Simulation summary

According to HSE06, orthorhombic Sc2Zr3Ti3P4 (space group Pmn21, no. 31) ((2+2) SL) has a volume per atom of 17 A^3/atom.
Experimentally, GaN (P63mc) has a volume of 11.52 Å³/atom (diffraction). At the LAK level, zinc-blende GaN (space group F-43m) shows a volume per atom of 12 A^3/atom.
At the PBEsol level, VWNi8 (space group Pmmn) (2 + 2 superlattice) shows a volume per atom of 11 A^3/atom.
According to HSE06, rhombohedral ordered Zn0.5Cd0.5Se (space group R3m, no. 160) ((2+2) SL) has a volume per atom of 26 A^3/atom.
According to PET-MAD-S 1.6 (machine-learned potential), orthorhombic SrMg2Au (space group Cmcm, no. 63) has a volume per atom of 26 A^3/atom.
According to r2SCAN, LaYZn2As2O2 (space group P21/m) (2 + 2 superlattice) has a volume per atom of 18 A^3/atom.
According to PET-OMat-S (machine-learned potential), monoclinic Mg2Zn2S2SeTe (space group Pm, no. 6) ((2+2) SL) has a volume per atom of 25 A^3/atom.
According to PBEsol, HfZrCu2Ga2 (space group P-6m2) (2 + 2 superlattice) has a volume per atom of 16 A^3/atom.
At the MACE-MPA-0 (machine-learned potential) level, monoclinic TiCoNiAl2 (space group Pm, no. 6) ((1+1) SL) shows a volume per atom of 13 A^3/atom.
In experiments on TaS2 (Fmm2), the volume is 35.06 Å³/atom (diffraction). At the rev-vdW-DF2 level, 3R-tantalum disulphide shows a volume per atom of 19 A^3/atom.
Measurements on YInO3 (P63cm) find a volume of 13.86 Å³/atom (diffraction). According to MACE-MPA-0 (machine-learned potential), YInO3 (space group P63/mmc) has a volume per atom of 15 A^3/atom.
At the HSE06 level, tetragonal Sc4Ru2LiCu (space group P4/mmm, no. 123) ((1+1) SL) shows a volume per atom of 17 A^3/atom.